DFT results

1. hexagonal Zn2PI (space group P-6m2, No. 187), at p = 0.5 GPa: PBEsol lowest Γ-point phonon frequency excluding acoustic modes (imaginary reported as negative) 18.58 1/cm
2. hexagonal Ni4GeSi (space group P-6m2, No. 187): PBEsol (remark: doubtful: it includes the strain energy of another functional's geometry) E_form -0.43 eV atom⁻¹
3. Heusler MnFe2Si, [111] axis strained uniaxially by +2%: PBEsol density of states N(E) averaged over approximately EF ± 0.2 eV 1.000 states/eV per atom, average Fermi velocity 1.326 10⁵ m/s, DOS spin polarization near EF 97.91 %, largest on-site spin moment 2.419 μB, total energy per atom referenced to zero strain 5.569 meV per atom, σ (uniaxial, tension positive) 8.244 GPa
4. InGaSe3 (space group P63/mmc): PBEsol cell volume per atom 24.6 A^3/atom
5. anatase-type ZrO2 (space group I4_1/amd, No. 141), +1% uniaxial deformation along [001], cell otherwise fixed: rigid-ion Morse (force field) total energy per atom referenced to zero strain 1.009 meV per atom, σ (uniaxial, tension positive) 2.266 GPa
6. Sn3MgO4, nanosheet: TPSS (remark: doubtful) ionisation energy 4.71 eV
7. tetragonal BaCaZr2O6 (space group P4/mmm, No. 123): PBE E_form -3.22 eV atom⁻¹
8. cubic CsRbMnF6 (space group F-43m, No. 216): PBEsol+U magnetic moment per atom 0.33 Bohr magnetons per atom
9. Ta2NbN3 (space group P-62m): PBEsol density of states N(E) averaged over approximately EF ± 0.4 eV 0.081 states/eV per atom
10. rhombohedral TiTaC2 (space group R-3m, No. 166), at the lattice parameters of HfTaC2: RPBE density of states N(E) averaged over approximately EF ± 0.2 eV 0.331 states/eV per atom, average Fermi velocity 6.296 10⁵ m/s
11. Cu3Ge (space group Pm-3m): LDA E_form -0.01 eV atom⁻¹
12. hexagonal InN (space group P-6m2, No. 187): PBE cell volume per atom 13.6 A^3/atom [experiment: InN (P63mc): volume = 15.39 Å³/atom (diffraction)]
13. chalcopyrite CuGaTe2, [001] axis strained uniaxially by -0.75%: optB86b-vdW (remark: doubtful: the gap is so narrow that the bands may be crossed or inverted) calculated electronic band gap 0.14 eV [experiment: unstrained CuGaTe2 (chalcopyrite, I-42d): band gap = 1.23 eV]
14. trigonal HfVAlC (space group P-3m1, No. 164), P-3m1-ordered, unlike-pair fraction 25%: vdW-DF-cx density of states N(E) averaged over approximately EF ± 0.4 eV 0.529 states/eV per atom
15. spinel GeNi2O4: AM05 magnetic moment per atom 0.57 Bohr magnetons per atom
16. WSTe, nanosheet, biaxially strained in plane by +0.5%: r²SCAN calculated electronic band gap 1.17 eV
17. tetragonal Pb2GaSbO6 (space group P4/mmm, No. 123), (100) in-plane biaxial strain of -2%: PET-OMAD-S (machine-learned potential) cell volume per atom 12.2 A^3/atom
18. zinc blende GaBi (space group F-43m, No. 216): PBE Poisson's ratio (Voigt–Reuss–Hill average) 0.273, speed of sound (longitudinal, polycrystalline) 2.986 km/s, speed of sound (shear waves, polycrystal) 1.668 km/s, θD from elastic constants 171.4 K
19. MoSTe, nanosheet, biaxially strained in plane by +1.5%: PBEsol (remark: doubtful) CBM depth below vacuum 3.55 eV
20. cubic KRbVF6 (space group F-43m, No. 216): PBE magnetic moment per atom 0.11 Bohr magnetons per atom
21. Ni3Zn2Ga (space group P4/mmm): PBE lattice parameter a 2.786 Å, c 9.456 Å, crystallographic density Dx 8.522 g cm⁻³, mean nearest-neighbour (NN) spacing 2.508 Å
22. SnReSe4 (space group P3m1), at 1.5 GPa: rev-vdW-DF2 cell volume per atom 22.6 A^3/atom
23. LaYAl2O6 (space group I-42m), -1.5% uniaxial strain along [001]: MACE-MPA-0 (machine-learned potential) cell volume per atom 10.7 A^3/atom
24. orthorhombic InAlAsP (space group Pmn2_1, No. 31), at the lattice parameters of InGaAsP: r2SCAN+D3(BJ) calculated smallest direct gap 1.814 eV
25. trigonal Sn4SSe7 (space group P3m1, No. 156), at the lattice parameters of Mo4SSe7: PBE+D3(BJ) calculated electronic band gap 0.00 eV
26. wurtzite AlSb, (0001) in-plane biaxial strain of -0.75%: PBEsol (remark: doubtful) average high-frequency dielectric constant 11.66, orientationally averaged refractive index in the long-wavelength limit 3.415 [experiment: unstrained AlSb (F-43m): electronic permittivity = 10.2 (optical dielectric constant); unstrained AlSb (cubic, F-43m): refractive index = 3.2 (at 5000 nm)]
27. monoclinic Sc5InN6 (space group P2/m, No. 10): PET-OMAD-S (machine-learned potential) incompressibility 198 GPa
28. cubic Ca3ZnO4 (space group Pm-3m, No. 221): PBEsol calculated smallest direct gap 1.164 eV
29. In3GaP4 (space group R3m): PET-OMat-S (machine-learned potential) cell volume per atom 25.0 A^3/atom
30. monoclinic Mn2STe (space group Pm, No. 6), [100] axis strained uniaxially by -0.75%: HSE06 calculated electronic band gap 1.21 eV
31. trigonal Ba2MgBr6 (space group P-3m1, No. 164): PET-MAD-S 1.6 (machine-learned potential) E_form -2.26 eV atom⁻¹
32. monoclinic Ge2SiN4 (space group Cc, No. 9), (001) in-plane biaxial strain of -1%: PBE+D3(BJ) calculated electronic band gap 2.62 eV